Computed values

PBEsol predicts that L21 TaCo₂Al (+1% equibiaxial strain in (001)) (remark: doubtful: the smearing may have much effect on the result) has a net magnetic moment of 0.49 μB/atom. When unstrained TaCo2Al (Fm-3m) is measured, the saturation moment per atom is 0.375 μB. PBEsol predicts that a freestanding sheet of chromium(III) oxide chloride (-0.5% in-plane uniaxial strain perpendicular to the shortest lattice vector) has a net magnetic moment of 1.00 μB/atom. HSE06 predicts that tetragonal MnFeHfGa₂ in I4̄m2, #119 has a net magnetic moment of 1.33 μB/atom. N12 gives CoSnF6 in R-3 a net magnetic moment of 0.38 μB/atom. r2SCAN predicts that hexagonal VPd₃ in P6₃/mmc, #194 has a net magnetic moment of 0.32 μB/atom. HSE06 predicts that SrNiO2 in Cmcm (on the lattice of SrZnO2) has a net magnetic moment of 0.50 μB/atom. HSE06 predicts that hexagonal MnCoGe in P6₃/mmc, #194 (-0.75% uniaxial strain parallel to [112̄0]) has a net magnetic moment of 1.56 μB/atom. When unstrained MnCoGe (Ni2In type, P63/mmc) is measured, the saturation moment per atom is 0.92 μB (approximate). HSE06 gives full-Heusler ScCo₂Sn a net magnetic moment of 0.58 μB/atom. Experimentally, ScCo2Sn (Fm-3m) has a saturation moment per atom of 0.255 μB (at 4.2 or 5 K). WC gives cubic MnPd₂Li in Fm3̄m, #225 a net magnetic moment of 1.11 μB/atom. PBEsol gives hexagonal URuGa in P6̄2m, #189 (+2.25% uniaxial strain parallel to [0001]) a net magnetic moment of 0.50 μB/atom. HSE06+D3(BJ) predicts that NiGa2S4 in C2/m has a net magnetic moment of 0.00 μB/atom. HSE06 gives Cr2ZrS4 in C2/m (spins ferromagnetic) a net magnetic moment of 1.06 μB/atom.